With DFT (PBE), we obtain for SnSrTi2O6 in Fm-3m (remark: doubtful: it includes the strain energy of another functional's geometry) a ΔE_f of -2.65 eV atom⁻¹.

With r2SCAN meta-GGA, we obtain for Be3CdS2Te2 in R3m a directional harmonic mean hole mass ⟨1/m_h*⟩⁻¹ of 0.373 m₀.

With DFT (PBE), we obtain for MgHgF4 in Cmmm an average ε_∞ of 2.643 and a softest optical mode frequency at q = 0 (negative if unstable) of 48.09 cm⁻¹.

With WC, we obtain for Ca2ZrHfO6 in P4mm (remark: doubtful: it includes the strain energy of another functional's geometry) a relative total energy (P4/mmm phase taken as zero) of -56.74 meV/atom.

With DFT (PBE), we obtain for CaLa2FeO6 in R-3 (+1% uniaxial strain along [0001]) a max. atomic spin moment m_s of 1.856 μB.

Calculations on fcc cobalt metal with DFT-LDA yield a near-Fermi-level density of states (DOS, window half-width ≈ 0.2 eV) of 1.100 states/eV per atom, an avg. Fermi velocity v_F of 3.942 10⁵ m/s, a near-E_F spin polarization of -73.48 %, a shear modulus (VRH average) of 119.6 GPa, an E_VRH of 310.9 GPa and a C11 of 354.6 GPa. In experiments on it, the Young's modulus is 199.7 GPa (β (fcc), 298 K) and the C11 is 225 GPa (298 K). In experiments on Co (P63/mmc), the shear modulus is 80 GPa (298 K).

Calculations on Cs2Pb2Cl3IBr2 in Pmm2 (-1% biaxial strain in the (001) plane) with PBEsol0 yield a theoretical minimum vertical band gap of 3.008 eV.

Calculations on K3SbTe4 in R3c with HSE06@PBE yield a theoretical band gap E_g of 1.05 eV.

Calculations on NaTiO3 in P4mm with DFT (PBEsol) yield a D_calc of 3.024 g/cm^3, a mean nearest-neighbor separation of 1.959 Å, an a-axis length of 3.576 Å, a c lattice constant of 5.106 Å and a mean Na-site bond distance (CN = 8) of 2.607 Å.

With LAK, we obtain for ordered Sn0.2Si0.8C in R3m (+3% biaxial strain in the (0001) plane, other dimensions held) a m_e* of 0.38 m₀.

Calculations on cubic perovskite yttrium monoaluminate in Pm-3m with MACE-MPA-0 (machine-learned potential) yield a softest optical mode frequency at q = 0 (negative if unstable) of -47.15 cm⁻¹.

Calculations on ordered MoS0.5Se1.5 in P-6m2 with GFN1-xTB (tight binding) (remark: doubtful: it relaxed to a cell whose proportions differ from the given one's by over 8%) yield a relative energy E_rel (reference: P3m1 ordering) of 2.369 meV/atom.